Simulation summary

[r2SCAN+U fit to orders] lithium iron fluoride LiFe2F6 in P3, transition: Curie: mean-field Curie temperature from energy mapping = 133 K, Curie-Weiss temperature from energy mapping = -33 K, magnon bandwidth W from a fit to the energies of magnetic configurations = 21 meV, spin wave stiffness coefficient from exchange constants fitted to spin configurations = 30 meV Å²
[rev-vdW-DF2] SiICl in P-1: calculated E_gap = 0.79 eV
[r2SCAN meta-GGA] Li2ZnO2 in I212121: calculated smallest direct band-gap energy Eg,dir = 2.95 eV
[HSE06 hybrid DFT] lutetium tellurate in Pnnm: calculated E_gap = 5.24 eV
[r2SCAN meta-GGA] strontium calcium fluoride SrCaF4 in P4/mmm: ΔHf = -4.23 eV atom⁻¹
[r2SCAN+rVV10] copper cadmium iodide CuCdI3 in P-3m1: net magnetization = 0.00 μB per atom
[r2SCAN meta-GGA] intermetallic LaCo5 in Cmmm: cell volume per atom = 14.8 Å3/atom; vs observed: LaCo5 (P6/mmm): volume = 14.96 Å³/atom (diffraction)
[DFT (PBEsol)] potassium terbium oxide KTbO2 in R-3m: PBEsol orientation-averaged coefficient of linear thermal expansion α at 300 K in the full quasiharmonic approximation = 14.6 ppm/°C, PBEsol share of the thermal expansion from γ > 0 modes offset by γ < 0 modes at 300 K = 0.0 %
[r2SCAN meta-GGA] rhenium cobalt boride Re6CoB2 in Pbcn: cell volume per atom = 12.1 Å3/atom
[r2SCAN+U] AsFe2O6 in Pmn21: ΔHf = -1.41 eV atom⁻¹
[DFT (PBE)] cesium sodium thallium arsenide Cs2NaTlAs2 in Ibam: ΔHf = -0.39 eV atom⁻¹
[r2SCAN+rVV10 with independent particles and HSE06's gap] Cs3Au3Sb2 in R-3m, gap: HSE06, wavelength: 589, thickness: 500: IPA optical dielectric constant = 8.02